{"compound": "Sr2Fe2O5", "space_group": "Fmmm, no. 69", "method": "r²SCANh", "magnetization M [Bohr magnetons per atom]": 0.0}
{"compound": "Ba24CrHf5O36", "space_group": "P-1, no. 2", "method": "r²SCAN", "remark": "the magnetic order is undecided", "magnetization M [Bohr magnetons per atom]": 0.0}
{"compound": "antiperovskite Co3GaN", "system": "(211) facet", "method": "r²SCAN", "surface formation energy [J m-2]": 1.7}
{"compound": "MnNi6Zn", "space_group": "P4/mmm, no. 123", "method": "r²SCAN, for its lowest face", "specific surface energy [J m-2]": 2.00, "electron work function [eV]": 4.75}
{"compound": "InTa7O19", "space_group": "P-6c2, no. 188", "system": "start: r²SCAN", "method": "G0W0@r²SCAN", "smallest direct quasiparticle gap from G0W0 on top of r2SCAN [eV]": 3.94, "offset of the smallest direct gap above the band gap in G0W0 starting from r2SCAN [eV]": 0.00}
{"compound": "YbCl2 (ytterbium dichloride)", "space_group": "Pbca, no. 61", "system": "(121) facet", "method": "r²SCAN", "surface formation energy [J m-2]": 0.3}
{"compound": "CdAu2GeTe2Se2", "space_group": "C2, no. 5", "system": "(101) facet", "method": "r²SCAN", "adsorption energy of the undissociated H2 molecule with the r²SCAN meta-GGA [eV]": -0.08}
{"compound": "Ti6Rh7Ga16", "space_group": "Fm-3m, no. 225", "method": "r²SCAN", "cell volume per atom [Å³/atom]": 15}
{"compound": "SrZn2O3", "space_group": "Immm", "system": "interstitial N", "method": "the study of a defect (r²SCAN, against HSE06's band edges)", "defect formation energy at mid-gap under the most favorable growth conditions [eV]": 4.61, "formation energy of the interstitial with the Fermi level at midgap, referenced to the pure element [eV]": 3.58}
{"compound": "K3TaTe2Se2", "space_group": "Pnma, no. 62", "method": "r²SCAN+rVV10", "average surface energy of the equilibrium crystal shape [J m-2]": 0.25, "flatness of the crystal's equilibrium form": 1.109, "elongation of the Wulff shape": 1.03, "sphericity of the Wulff shape": 0.93, "5 nm particle formation energy [eV atom⁻¹]": -1.063}
{"compound": "Ti6Ga2O", "space_group": "Fm-3m, no. 225", "method": "HSE06", "calculated lowest direct bandgap [eV]": 0.37, "calculated energy gap including spin-orbit interaction [eV]": 0.31}
{"compound": "Al4C2SeS", "space_group": "I-4, no. 82", "method": "HSE06", "cell volume per atom [Å³/atom]": 16}
{"compound": "mazorite (tribarium phosphate)", "experimental value": "volume = 14.64 Å³/atom (diffraction)", "method": "r²SCAN", "cell volume per atom [Å³/atom]": 15}
{"compound": "Ti3Sn7O20", "space_group": "Cmmm, no. 65", "method": "G0W0@r²SCAN, before the exciton", "calculated QP gap Eg (G₀W₀, no e–h interaction) [eV]": 4.13}
{"compound": "BaIn2Te2S2", "space_group": "Cccm, no. 66", "method": "an optimally tuned hybrid (PBE-based, with a spin-orbit correction)", "calculated smallest vertical gap minus fundamental gap at the optimally tuned hybrid level [eV]": 0.25}
{"compound": "Zr2ZnN", "space_group": "P6_3/mmc, no. 194", "method": "r²SCAN", "mass density [g/cm3]": 6.67, "formation energy ΔEcp relative to the most competing phases [meV atom⁻¹]": 113, "cohesive energy [eV atom⁻¹]": 5.47, "electronic density of states at the Fermi level N(EF) [per eV per atom]": 0.38}